Computed values

1. TaVO5 [P21/m]: GGA-PBEsol electron effective mass 2.63 mₑ
2. rock-salt KBr [Fm-3m]: PET-MAD-S 1.6+D3(BJ) (machine-learned potential) mean atomic volume 35.0 A^3/atom; vs measured: volume 35.94 Å³/atom (diffraction)
3. La2ScInO6 [P4/mmm, no. 123]: GGA-PBE mean atomic volume 14.0 A^3/atom
4. Pb4C3Ge [P-43m]: GGA-PBE bulk modulus B 61 GPa
5. Ti2Ga [P63/mmc]: DFT-LDA density of states N(E) averaged over approximately E_F ± 0.2 eV 1.167 states/eV per atom
6. SiSn [P63mc]: GFN1-xTB (tight binding) mean atomic volume 27.5 A^3/atom
7. elemental rhodium: GGA-PBE density of states N(E) averaged over approximately E_F ± 0.2 eV 1.357 states/eV per atom, ⟨v_F⟩ 5.903 10⁵ m/s
8. Ru4GeSi3 [R3, no. 146]: PET-OMat-S (machine-learned potential) lowest optical phonon frequency at Γ (imaginary shown as negative) 135.1 cm^-1